Computed values

Calculations on rhombohedral Sn₂TiZrO₆ (R3, no. 146) with r2SCAN yield a calculated direct band gap of 2.08 eV.
With HSE06, we obtain for monoclinic CdLi₄Ge₂Te₃S₄ (C2, no. 5) a calculated direct band gap of 2.86 eV and a calculated band gap including spin-orbit coupling of 2.64 eV.
Calculations on rhombohedral boron nitride (R3m, no. 160) with HSE06 yield a calculated direct band gap of 9.25 eV, a density of 3.54 g/cm³ and a formation energy with respect to competing phases of 50 meV per atom. Experimentally, BN (cubic (β), F-43m) has a density of 3480 kg/m³. Experimentally, BN (hexagonal (layered), P63/mmc) has a smallest direct gap of 6.42 eV (film, 300 K, photocurrent excitation spectroscopy).
With HSE06, we obtain for monoclinic GdBiV₅O₁₈As (C2, no. 5) a calculated direct band gap of 3.97 eV.
Calculations on AgCuGaBS4 (I-4) with HSE06 yield a calculated direct band gap of 2.90 eV.
With HSE06, we obtain for orthorhombic GaMg₂PN₄ (Pmn2₁, no. 31) a calculated direct band gap of 4.07 eV, a calculated band gap including spin-orbit coupling of 4.07 eV, a density of 3.89 g/cm³ and a formation energy with respect to competing phases of 32 meV per atom.
Calculations on orthorhombic Ni₅La₉O₁₉ (Fmm2, no. 42) with HSE06 yield a calculated direct band gap of 2.54 eV, a density of 6.56 g/cm³ and a formation energy with respect to competing phases of 70 meV per atom.
With HSE06, we obtain for monoclinic Al₂GaZnSiN₅ (P2₁, no. 4) a calculated direct band gap of 4.81 eV, a calculated band gap including spin-orbit coupling of 4.81 eV and a formation energy with respect to competing phases of 10 meV per atom.